| compound | space group | system | lab value | method | remark | VBM depth below vacuum [eV] |
|---|---|---|---|---|---|---|
| sodium chloride | - | (110)-oriented surface, thickness t = 18.1 Å | NaCl (Fm-3m): ionisation energy 8.54 eV (photoelectric threshold) | PBE+rVV10L | - | 6.27 |
| zinc telluride | - | (110)-oriented surface, thickness t = 8.7 Å | ionisation energy 5.76 eV ((110) face) | WC | - | 5.26 |
| alpha-quartz GeO2 | P3221 | (0001) surface, 9.5 Å film | - | TPSS | - | 8.25 |
| chalcopyrite magnesium silicon arsenide | - | (110)-oriented surface, thickness t = 8.4 Å | - | revPBE+D3(BJ) | - | 4.92 |
| orthorhombic tantalum pentoxide | Cmmm, no. 65 | (010)-oriented surface, thickness t = 6.6 Å | - | PBE | - | 5.62 |
| trigonal SnGe | P3m1, no. 156 | (11-20)-oriented surface, hydrogen-terminated film, 6.5 Å thick | - | r2SCAN | - | 4.79 |
| Cd2ZnS2Se | Imm2 | (010) surface, 8.3 Å film | - | PBE | - | 5.75 |
| PbSnTe2 | P4/mmm | (110) surface, 12.7 Å film | - | LDA | - | 4.57 |
| monoclinic HZO | Pc, no. 7 | (010)-oriented surface, thickness t = 10.6 Å | - | PBE | - | 7.04 |
| cubic BAs | F-43m | (110) surface, 15.3 Å film | - | r2SCAN | - | 5.27 |
| monoclinic zinc metastannate | C2/m, no. 12 | (100)-oriented surface, thickness t = 19.0 Å | - | PBE | - | 6.09 |
| orthorhombic MgZnHF3 | Cmcm, no. 63 | (110)-oriented surface, thickness t = 9.0 Å | - | PBEsol | - | 7.68 |
| trigonal B2NP | P3m1, no. 156 | (11-20)-oriented surface, thickness t = 10.1 Å | - | PBE | - | 4.54 |
| tetragonal silicon disulfide | - | (110)-oriented surface, thickness t = 8.0 Å | - | PBE+D3(BJ) | - | 6.76 |
| monoclinic hafnium oxide | - | (001)-oriented surface, thickness t = 5.2 Å | - | HSEsol | doubtful: the cells may differ in a second way, such as a distortion that only some of them made, so their differences needn't come from the stated change | 8.31 |
| GaSe | P-6m2 | sheet, 1 layer | GaSe (P-6m2): ionisation energy 5.4 eV (ultraviolet photoemission in ultrahigh vacuum) | PBE+D3(BJ) | - | 5.83 |
| GeSi5 | P3m1 | (11-20) surface, 7.8 Å film, hydrogen-capped | - | r2SCAN+rVV10 | - | 4.82 |
| monoclinic InGa3Se4 | Cm, no. 8 | two-dimensional (2D) nanosheet, 2 layers thick | - | LDA | doubtful | 5.81 |
| GeSb2Se2Te2 | - | neutral Ge vacancy in a sheet, 28-atom cell | - | HSE06 | doubtful | 6.19 |
| orthorhombic Na2Mg2SbAs | Pmma, no. 51 | (110)-oriented surface, thickness t = 6.7 Å | - | LDA | - | 4.44 |
| GeSi3 | P3m1 | (11-20) surface, 3.9 Å film, hydrogen-capped | - | PBEsol | - | 5.56 |
| monoclinic W2S3Se | Pm, no. 6 | two-dimensional (2D) nanosheet, 2 layers thick | - | rev-vdW-DF2 | doubtful | 5.42 |
| monoclinic gallium oxide | - | (100)-oriented surface, thickness t = 6.0 Å | - | PBE | - | 7.05 |
| rhombohedral In2SeS | R3m, no. 160 | two-dimensional (2D) nanosheet, 3 layers thick | - | LDA | doubtful | 5.48 |